Computed values

Crystal & Space group & System & lab value & Method & Remark & Result \\
\hline
(11$\bar{2}$0) Mn$_2$P$_2$Sr surface & P$\bar{3}$m1 & 3.8 Å slab & - & DFT-r2SCAN & - & E$_{vac}$ − E$_F$ 2.92 eV \\
(11$\bar{2}$0) B$_2$NP surface & P3m1 & 4.3 Å slab & - & DFT-HSE06 & - & ionization potential (IP) 5.96 eV \\
(11$\bar{2}$0) GeSi surface & P3m1 & H-capped slab of thickness 4.0 Å & - & DFT-PBE & - & nucleus-to-nucleus film thickness excluding hydrogen atoms 1.991 Å; shortest distance between non-H atoms 2.357 Å \\
SrTe2 & Pa-3 & (001) surface, 15.9 Å film & - & HSE06@PBE & - & ionization potential (IP) 5.52 eV \\
NbTe$_4$W & Pmn2$_1$ & - & - & PET-OMat-S (machine-learned potential) & - & V/N 27.2 A^3/atom \\
GeO$_4$Ti & Pnc2 & substitutional Bi impurity at the Ti site (Bi$_{\mathrm{Ti}}$), 1 out of 4 & - & DFT-r2SCAN & doubtful: the moment doesn't fit the electron count, so bands are partly filled on this k-mesh & total spin magnetic moment of the cell 0.719 Bohr magnetons; maximum site-projected spin moment 0.131 Bohr magnetons \\
CuNaO$_2$ & C2/m & - & volume 11.45 Å³/atom (diffraction) & LDA+U & doubtful: it relaxed to a cell whose proportions differ from the given one's by over 8% & V/N 10.5 A^3/atom \\
(11$\bar{2}$0) AlAuTe$_2$ surface & P3m1 & 6.6 Å slab & - & DFT-PBEsol & - & ionization potential (IP) 5.16 eV \\